Computed values

[EAM (force field)] hexagonal Fe2Pt7 (space group P-62m, No. 189): elastic stiffness c44 = 21.98 GPa, Hill-averaged Poisson ratio = 0.418, isotropic aggregate VP = 3.741 km s⁻¹, vt (polycrystal) = 1.401 km s⁻¹, Debye temperature from elastic constants = 196.4 K
[r2SCAN meta-GGA] cubic Ta2MoFe (space group Fm-3m, No. 225): bulk modulus = 242 GPa
[DFT (PBEsol)] tetragonal CuMoFe2Pt4 (space group P4/mmm, No. 123), under biaxial strain of -0.75% in the (001) plane: net magnetization = 0.83 μ_B/atom
[optB88-vdW] hexagonal SnC (space group P63mc, No. 186), -0.8% uniaxial deformation along [11-20]: me* = 0.11 m₀
[r2SCAN meta-GGA] hexagonal SrCaNI (space group P63mc, No. 186): me* = 0.68 m₀
[DFT (PBEsol)] Sn4GeTe5 (space group I4): theoretical minimum direct energy gap = 0.266 eV
[vdW-DF-C09] tetragonal Sc2PtCu2 (space group I4/mmm, No. 139), -0.8% uniaxial deformation along [110]: average DOS within approximately ±0.2 eV of the Fermi level = 0.390 states/eV per atom
[EAM (force field)] rhombohedral Ta7Cu6 (space group R-3m, No. 166): bulk modulus = 133 GPa
[optB88-vdW] rhombohedral Sb2Te3 (space group R-3m, No. 166), shear strain of +3.6% between the [11-20] and [1-100] directions (remark: doubtful: the gap is so narrow that the bands may be crossed or inverted): theoretical minimum direct energy gap = 0.039 eV
[r2SCAN meta-GGA] Ta4TiCrFe2 (space group P4/mmm), on the lattice of Ta4TiNbFe2 (remark: doubtful): theoretical energy gap = 0.00 eV
[EAM (force field)] tetragonal Ta4AlW5 (space group P4/mmm, No. 123): mean atomic volume = 16.8 Å³ per atom
[LDA+SOC] tetragonal CsKCa2Bi2 (space group P4mm, No. 99): me* = 0.16 m₀
[PET-OMat-S (machine-learned potential)] monoclinic Zn5SnS5Se (space group Pm, No. 6) (remark: without LO-TO splitting): highest phonon wavenumber at q = 0 (without LO–TO splitting) = 325 cm-1
[DFT-LDA] orthorhombic TaNbCo3Ni3 (space group Amm2, No. 38): average DOS within approximately ±0.2 eV of the Fermi level = 0.839 states/eV per atom, largest local magnetic moment (spin contribution) = 0.007 Bohr magnetons
[PET-OMat-S+D3(BJ) (machine-learned potential)] trigonal Mo3S4Te2 (space group P3m1, No. 156), under biaxial strain of -1% in the (0001) plane: energy relative to the unstrained structure = 3.051 meV/atom, average in-plane stress (tensile positive) = -2.464 GPa
[MACE-MPA-0 (machine-learned potential)] ScO2 (space group I41/amd): energy relative to the C2/m phase = 280.9 meV/atom
[DFT (PBEsol)] Au2Pb3 (space group P63/mmc): crystal density = 12.81 g/cm^3, mean nearest-neighbor separation = 2.900 Å, lattice parameter a = 4.733 Å, cell length c = 13.57 Å, mean distance between the Pb site and its first-shell neighbors = 2.989 Å
[r²SCAN+D3(BJ)] monoclinic Hf2ReS3Se3 (space group Cm, No. 8), under biaxial strain of +1% in the (001) plane: longest S–X distance (X = first-shell neighbor) = 2.605 Å, lattice strain perpendicular to the (001) planes = -0.357 %
[SOGGA] La3RuGa2Zn3 (space group P-62m): mean atomic volume = 20.7 Å³ per atom
[SG4] monoclinic Ir2P3N (space group P21, No. 4): theoretical minimum direct energy gap = 0.728 eV
[DFT-LDA] TiVCSi (space group P-3m1), -2.4% uniaxial strain along [0001]: average DOS within approximately ±0.2 eV of the Fermi level = 0.449 states/eV per atom
[DFT (PBEsol)] monoclinic BaVAs2O8 (space group C2/m, No. 12): net magnetization = 0.08 μ_B/atom
[rVV10] monoclinic C4H9N5 (space group C2/c, No. 15), under biaxial strain of -1% in the (001) plane: mean atomic volume = 8.4 Å³ per atom [measured: unstrained C4H9N5 (C2/c): volume = 8.69 Å³/atom (150 K, diffraction)]
[PBEsol+U] cubic BaTiO3 (space group Pm-3m) (remark: doubtful: it includes the strain energy of another functional's geometry): energy relative to the Amm2 phase = -16.80 meV/atom
[Stillinger-Weber (force field)] monoclinic Cd2HgS3 (space group Cc, No. 9): mean atomic volume = 24.9 Å³ per atom
[r2SCAN meta-GGA] Ag3AsO3 (space group R3c), +1.5% biaxial strain in the (0001) plane: lattice strain perpendicular to the (0001) planes = -1.621 %
[r²SCAN+D3(BJ)] rhombohedral LaH2Br (space group R-3m, No. 166): me* = 2.41 m₀
[rev-vdW-DF2] Si2C3 (space group Imm2): theoretical energy gap = 0.00 eV
[DFT (PBEsol)] tetragonal NbTa8 (space group I4/mmm, No. 139): mean atomic volume = 17.7 Å³ per atom
[HSE12s] tetragonal NaCd2InSe4 (space group I-42m, No. 121), keeping the AgCd2InSe4 lattice: theoretical energy gap = 2.23 eV
[rev-vdW-DF2] RhSBr (space group P3m1): shear modulus (VRH average) = 19.43 GPa, Hill-averaged Young's modulus = 50.00 GPa, elastic stiffness c11 = 123.5 GPa, elastic stiffness c12 = 34.80 GPa, elastic stiffness c13 = 21.19 GPa
[DFT (PBEsol)] chalcopyrite AgAlS2 (space group I-42d), at 1 GPa: mean atomic volume = 20.4 Å³ per atom [measured: AgAlS2 (I-42d) at ambient pressure: volume = 20.80 Å³/atom (diffraction)]